Calculated properties

With r2SCAN, we obtain for ilmenite-type ZnSnO3 (R-3) a calculated max. energy gap near E_F of 2.205 eV and a calculated occupied-unoccupied gap of 2.205 eV. In the lab, ZnSnO3 (R-3) shows an optical gap of 3.7 eV (at an unstated temperature, by optical absorption).

With vdW-DF, we obtain for SrCaPb₂Te₄ (P2/m) a calculated max. energy gap near E_F of 1.731 eV and a calculated occupied-unoccupied gap of 1.731 eV.

With HSEsol, we obtain for a thin (110)-oriented layer of MnNi₂Al₃ (around 8 Å in thickness) a DOS near E_F (about ±0.2 eV) of 0.283 states/eV per atom, a spin polarization near E_F of -22.97 % and a highest spin moment of any atom of 3.842 Bohr magnetons.

With r2SCAN, we obtain for Cs₂NbSeCl₅(1 0 0) surface (I4mm) (t_film = 3.6 Å) an electron affinity (EA) of 4.24 eV.

With r2SCAN, we obtain for Ba₆Sr₈Ni (R3̄) a DOS near E_F (about ±0.4 eV) of 1.282 states/eV per atom.

Calculations on a neutral C interstitial in VIrRh2 (P4/mmm) (32-atom cell) with r2SCAN yield a maximum host-atom displacement of 0.109 Å.

Calculations on CuNiO₂(1 0 0) surface (C2/m) (t_film = 9.7 Å) with HSE06 (remark: doubtful) yield a calculated band gap of 2.73 eV. In experiments on CuNiO2 (phase not stated), the band gap is 2.4 eV (sol-gel film, grain size 115 nm).

Calculations on K₂Li₄SbAs (Pmm2) with PBEsol yield an average distance from Sb to its 6 nearest neighbors of 2.770 Å.

Calculations on ordered CoSn₀.₅Ge₀.₅(0 0 1) surface (P2₁/c) (t_film = 8.1 Å) with PBEsol yield a surface formation energy of 1.88 J/m².

With r2SCAN, we obtain for an O-on-C substitution in V₄In₂CN (P3̄m1) (1 in every 4 substituted) a DOS near E_F (about ±0.4 eV) of 0.788 states/eV per atom.

Calculations on a thin (100)-oriented layer of RhCo₂Pt (approximately 7 Å thick, with Ni on the outermost Co sites) with HISS yield a calculated band gap of 0.00 eV.

With HSE06, we obtain for Ir substituting for Pt (site 3 of 4) in Mg2RuPt9 (P4/mmm) (1 in 18) a DOS near E_F (about ±0.4 eV) of 0.597 states/eV per atom.

With LDA, we obtain for a neutral Pt vacancy (site 2 of 4) in Sc2Pt9Zn (P4/mmm) (24-atom cell) a DOS near E_F (about ±0.4 eV) of 0.671 states/eV per atom.

Calculations on a neutral Mg-site vacancy (site 1 of 2) in Mg₅Pd₄In₄ (P1̄) (supercell size: 26 atoms, reference: pure elements) with PBEsol yield a formation energy E_f of 1.55 eV.

Calculations on Ag₃Bi₃ZrS₈ (R3̄m) with r2SCAN yield a volume per atom of 23.2 Å³/atom.

Calculations on NbNiSn (P63/mmc) with HSE06 yield a DOS near E_F (about ±0.4 eV) of 0.463 states/eV per atom.

With r2SCAN, we obtain for a neutral Co-site vacancy (next to 9 Co and 5 Fe) in FeCo₃ (P4/nmm) (32-atom supercell) (remark: doubtful: the result may have an error that comes from the set-up or the analysis) a mean radial shift ⟨Δr⟩ of the defect's first neighbours (negative if inward) of -0.027 Å.

Calculations on Rh₂MoO₆(0 0 1) surface (P4₂/mnm) (t_film = 13.5 Å) with HISS (remark: doubtful: it includes the strain energy of another functional's geometry) yield a surface formation energy of 1.75 J/m².

Calculations on InFeGa (Cmcm) with PBEsol+DMFT yield a calculated band gap of 0.00 eV.

Calculations on a freestanding sheet of ordered Sn₀.₈Ge₀.₂Se₂ (C2/m) (2 layers thick) with HSE03 yield a calculated band gap of 0.96 eV.

Calculations on an As-on-P substitution (site 1 of 3) in Y₂Co₁₂P₇ (P6̄) (1 in every 14 substituted) with r2SCAN (remark: doubtful: the cells may differ in a second way, such as a distortion that only some of them made, so their differences needn't come from the stated change) yield a DOS near E_F (about ±0.4 eV) of 0.464 states/eV per atom, a spin polarization near E_F of 12.57 %, a net μ_spin per cell of 12.4 Bohr magnetons and a highest spin moment of any atom of 1.243 Bohr magnetons.

With r2SCAN, we obtain for TiPo (P6₃/mmc) a DOS near E_F (about ±0.2 eV) of 0.781 states/eV per atom and an average v_F of 2.029 10⁵ m/s.

Calculations on a Te-on-S substitution in monazite-type CaSO₄ (1 in every 4 substituted) with r2SCAN yield an energy of substitution of 3.83 eV.

With SevenNet-l3i5+D3(BJ) (machine-learned potential), we obtain for Sn₂PtS₆ (C2/m) a bulk modulus B of 40 GPa.

With vdW-DF-cx, we obtain for ordered Ta₂.₅Nb₁.₅N₃ (C2/m) (remark: doubtful: it includes the strain energy of another functional's geometry) a ΔH_f of -1.31 eV per atom.

Calculations on the (010) surface of V3W3Mo2 (Immm) (8.7 Å film) with r2SCAN yield a workfunction of 4.74 eV.

With r2SCAN, we obtain for a Si-on-Ga substitution (site 6 of 7) in Ga₇P₆As (R3m) (1 in every 21 substituted) an energy of substitution of 1.84 eV.

With PBEsol, we obtain for Mg₂Si₃O₈(1 1 0) surface (C2/m) (t_film = 4.7 Å) a valence band maximum below the vacuum level of 7.76 eV.

Calculations on CuAs₇PS₇Br (P2₁/c) with rVV10 yield a ΔH_f of -0.26 eV per atom.

Calculations on Fe₅PtPdNi₃(0 1 0) surface (Amm2) (t_film = 3.6 Å) with BLYP yield a DOS near E_F (about ±0.2 eV) of 0.931 states/eV per atom and a highest spin moment of any atom of 2.996 Bohr magnetons.

With SevenNet-0 (machine-learned potential), we obtain for a freestanding sheet of CoTeI (P2₁/m) (1-layer-thick film) (remark: doubtful: it includes the strain energy of another functional's geometry) a ΔH_f of -0.19 eV per atom.

Calculations on Zr₂TiO₆(0 0 1) surface (P4₂/mnm) (t_film = 14.1 Å) with r2SCAN yield a valence band maximum below the vacuum level of 4.80 eV.